First-principles data

Crystal	Space group	System	measured	Theory	Remark	Volume per atom [Å^3/atom]
Sc4SiPS2	Cmme, orthorhombic	-	-	PET-OMat-S (machine-learned potential)	-	18.7
BiTe	Fm-3m, cubic	-1.5% biaxial strain in the (001) plane	unstrained BiTe (Fm-3m): volume = 33.85 Å³/atom (diffraction)	WC	-	31.9
Nb4Mo2Co7	R3m	+3.6% biaxial strain in the (0001) plane	-	PBEsol	-	13.5
SiBr4	C2/c, monoclinic	at 8 GPa	SiBr4 (P21/c) at ambient pressure: volume = 33.91 Å³/atom (147 K, diffraction)	PET-OMat-S+D3(BJ) (machine-learned potential)	-	23.6
AgTi	P4/mmm, tetragonal	-	volume = 17.17 Å³/atom (diffraction)	PET-OMat-S (machine-learned potential)	-	17.2
Pt3Ni	P4/mmm	+1.6% uniaxial strain along [001]	-	MS-B86bl	-	14.0
FeMn3Ti4	I4/mmm, tetragonal	I4/mmm order with 42% unlike pairs	-	r2SCAN	-	12.9
Au2Mo2O7	P-1	-	-	PBE0-1/3	-	16.4
GeC	P2_1/m, monoclinic	at 2.5 GPa	-	PET-OMat-S (machine-learned potential)	-	12.1
Zr2HfS6	C2/m, monoclinic	-	-	MACE-MPA-0+D3(BJ) (machine-learned potential)	-	21.9
Cu6TaTi2	P6/mmm, hexagonal	at 1.5 GPa	-	r2SCAN	-	13.1
SrSb4O6Br2	I4/mmm, tetragonal	-	-	r2SCAN+D3(BJ)-ATM	-	17.9
In3Pd2Y	P6/mmm, hexagonal	-	-	PET-OMAD-S (machine-learned potential)	-	20.7
VMo3Se4Te4	Pm, monoclinic	-1.5% uniaxial strain along [010]	-	rev-vdW-DF2	-	22.8
MoMnS4Cl	P4/nmm, tetragonal	-	-	r2SCAN+rVV10	-	24.8
Au2U	Cmmm, orthorhombic	-	Au2U (P-3m1): volume = 20.30 Å³/atom (diffraction)	SevenNet-l3i5 (machine-learned potential)	-	20.7
Sn4TeS7	R3m, rhombohedral	-	-	rev-vdW-DF2	-	23.2
AlPd7	I4/mmm, tetragonal	-1.6% biaxial strain in the (001) plane	-	MACE-MPA-0 (machine-learned potential)	-	15.0
Rh4Co	I4/m, tetragonal	-	-	PBEsol	-	13.0
Hf2MnCo3	R-3m	-1.5% biaxial strain in the (0001) plane	-	r2SCAN	doubtful	13.8
Co2ZrMg	Fm-3m, cubic	+4.5% biaxial strain in the (110) plane	-	EAM (force field)	-	16.8
In5Au6	C2/m, monoclinic	-1.5% uniaxial strain along [100]	-	HSE06	-	21.0
Pb4SSe2Te	R-3m, rhombohedral	R3m order with 40% unlike pairs	-	GFN1-xTB (tight binding)	-	26.2
RuAs4	C222_1, orthorhombic	-	-	optB88-vdW	-	20.0